First-principles data

| Crystal | Symmetry | System | Method | Remark | Result | experiment |
|---|---|---|---|---|---|---|
| HfNb2MoAs4 | Pmm2 | - | SCAN | doubtful: the average over energy may be far from the value at the Fermi level itself, and can even change the other way | density of states within about 0.2 eV of the Fermi level 0.256 states/eV per atom | - |
| FeCoPI | - | two-dimensional (2D) nanosheet, both in-plane lattice constants changed by +1% | optB88-vdW | doubtful | work function 3.22 eV | - |
| Ti8C2N3 | C2/m, No. 12 | - | DFT (r2SCAN) | - | volume 11.9 Å³ per atom | - |
| CaMn2Sb2 | P-3m1, No. 164 | +3% equibiaxial strain in (0001) | DFT (PBEsol) | not the ground state | lattice constant a 4.299 Å; lattice constant c 7.360 Å; density 5.546 g/cm³; mean distance to the nearest neighbour 2.695 Å; shortest distance from Ca to its first shell of neighbours 3.149 Å; longest distance from Ca to its first shell of neighbours 3.149 Å | unstrained CaMn2Sb2 (P-3m1): a = 4.536, c = 7.493 Å (single crystal, single-crystal XRD) |
| Ta3NbO10 | P1 | +3% uniaxial strain along [100] | evGW0@r²SCAN | - | calculated band gap 4.71 eV | - |
| Co2PtCu4 | Imm2 | on the lattice of Co2PtNi4 | DFT (r2SCAN) | - | net magnetic moment 0.59 μB per atom | - |
| WMo2Co2 | I4mm, No. 107 | - | DFT (PBEsol) | - | formation energy 0.10 eV per atom | - |
| RbKS | Pnma, No. 62 | - | DFT (r2SCAN) | - | volume 32.5 Å³ per atom | - |